DFT results

Cu(110)/Bi<sub>12</sub>SiO<sub>20</sub>(110) Schottky contact; r2SCAN+rVV10 with HSE06 band edges (remark: this method failed a lab check: a barrier's change between two metals on one substrate); Schottky barrier height for electrons: 0.98 eV
AlSb (F-43m); revTPSS; heat of formation: -0.10 eV atom⁻¹ [measured: formation enthalpy -50.4 kJ/mol (298 K)]
Nb<sub>2</sub>IrAu (P4/mmm); r²SCAN; absolute value of eQV_zz/h at the iridium nucleus: 5.08 MHz; highest pure quadrupole resonance frequency of iridium: 2.54 MHz; principal component of the electric field gradient at the gold site: -22.8 ×10²¹ V/m²; η<sub>Q</sub>(Au): 0.00; absolute value of eQV_zz/h at the gold nucleus: 302 MHz; highest pure quadrupole resonance frequency of gold: 151 MHz
TlDySe2 (R-3m), Tl on Se's site; HSE06 (remark: further charges may be stable; 4f levels left out); (+3/+2) triple donor level above the valence band: 0.30 eV; (+3/+2) triple donor level below the conduction band: 1.40 eV; (+2/+1) double donor level above the valence band: 0.37 eV; (+2/+1) double donor level below the conduction band: 1.33 eV; (+1/0) donor level above the valence band: 0.52 eV; (+1/0) donor level below the conduction band: 1.18 eV
Mg<sub>2</sub>PdO<sub>4</sub> (Cmmm), hole carriers; HSE06+SOC; peak relaxation-time-normalized power factor at 300 K: 7.1 ×10¹⁰ W/(m K² s); peak relaxation-time-normalized power factor at 600 K: 28 ×10¹⁰ W/(m K² s); peak relaxation-time-normalized power factor at 900 K: 42 ×10¹⁰ W/(m K² s)
Ni5AuZn6 (Cmmm), 197Au Mössbauer spectrum; r²SCAN; electric quadrupole splitting at the gold nucleus: 1.60 mm/s; principal component of the electric field gradient at the gold site: 15.0 ×10²¹ V/m²; η<sub>Q</sub>(Au): 0.09
C<sub>11</sub>H<sub>13</sub>BrN<sub>2</sub>O<sub>2</sub>S<sub>2</sub> (P-1); r2SCAN+rVV10 shifted to the HSE06 gap; V-number: 5.7
Cs<sub>4</sub>Au<sub>2</sub>Te (I-42d), 197Au Mössbauer parameters; r²SCAN; electric quadrupole splitting at the gold nucleus: 0.21 mm/s; principal component of the electric field gradient at the gold site: 1.78 ×10²¹ V/m²; η<sub>Q</sub>(Au): 0.88
AlInP<sub>2</sub>(001) [zincblende (100)]/FeS<sub>2</sub>(100) heterointerface; r2SCAN+rVV10 with HSE06 band edges (remark: this method missed its lab check); hole barrier from the film into the substrate: 1.12 eV; electron barrier from the substrate into the film: 1.07 eV
Ba7Zr(BO3)6 (R-3), Ho on Ba's site, site 3a at 0 0 0, in the growth that favours it most; r2SCAN with HSE06 band edges (remark: further charges may be stable); defect formation enthalpy with the Fermi energy at midgap: -0.56 eV
YF<sub>3</sub> (P6<sub>3</sub>/m), hafnium-on-yttrium substitution, Δμ at the growth limit of lowest defect ΔH<sub>f</sub>; r2SCAN with HSE06 band edges; defect formation enthalpy with the Fermi energy at midgap: -1.30 eV
SrAu<sub>3</sub>Bi<sub>3</sub> (P6<sub>3</sub>/m); r2SCAN+rVV10; density of states at the Fermi level with spin-orbit coupling: 0.28 per eV per atom
AgTaO<sub>3</sub> (R-3c), chlorine-on-oxygen substitution, in equilibrium with the host's decomposition products; r2SCAN with HSE06 band edges (remark: further charges may be stable); E<sub>form</sub> at the VBM (q = +1): 1.17 eV
Ag<sub>2</sub>MnSnTe<sub>4</sub> (I-42m); r2SCAN+SOC; orbital contribution to the Mn magnetic moment with spins oriented along [0 −0.19 1]: 0.030 μB; Mn orbital moment for magnetization along the a axis: 0.023 μB
hcp Dy (P63/mmc); r2SCAN+rVV10; mean atomic volume: 31.6 Å³/atom [measured: volume 31.52 Å³/atom (diffraction)]
cuspidine-type Pr<sub>4</sub>Ga<sub>2</sub>O<sub>9</sub>, magnesium-on-gallium substitution, at (0.15, 0.19, 0.62), Wyckoff 4e, for the growth condition that minimizes the defect's E<sub>f</sub>; r2SCAN with HSE06 band edges; defect formation enthalpy with the Fermi energy at midgap: 0.58 eV
MgSiN<sub>2</sub>(010) on top of cubic C(110); r2SCAN+rVV10; separation work: 1.97 J/m²; interface dipole: -1.25 eV
MnAsF2 (P21/m); r2SCAN+U+rVV10; magnetic moment: 0.00 μB per atom
Ba<sub>4</sub>GeO (C2/c); r²SCAN; E<sub>coh</sub>: 3.68 eV atom⁻¹; electronic density of states at the Fermi level N(E<sub>F</sub>): 0.13 per eV per atom; unenhanced Sommerfeld coefficient γ: 1.86 mJ/(mol K²)
P-62m Pd2Si(10-10) on C2/c SrSiO3(10-1); r2SCAN+rVV10; shortest nearest-neighbour distance across the interface: 1.71 Å; interface dipole: 1.39 eV
Ta<sub>6</sub>FeAl (Pm-3); r²SCAN; mean spins by Hirshfeld partitioning (Fe): 2.13 μB
monoclinic HfO<sub>2</sub>, oxygen–niobium complex (O<sub>i</sub>–Nb<sub>Hf</sub>); HSE06 (remark: the host may rearrange around Nb_Hf–O_i(-3)); total magnetic moment in charge state -3: 2 μB
BaZnGe (P6<sub>3</sub>/mmc), conduction-band electrons; HSE06+SOC; Seebeck coefficient at 900 K and a carrier concentration of 1e+19 cm⁻³: -1 μV K⁻¹; Seebeck coefficient at 900 K and a carrier concentration of 1e+20 cm⁻³: -5 μV K⁻¹
Ba<sub>12</sub>P<sub>5</sub>N<sub>2</sub> (C2/m); r2SCAN+rVV10; E<sub>hull</sub>: 53 meV/atom; E<sub>coh</sub>: 3.82 eV atom⁻¹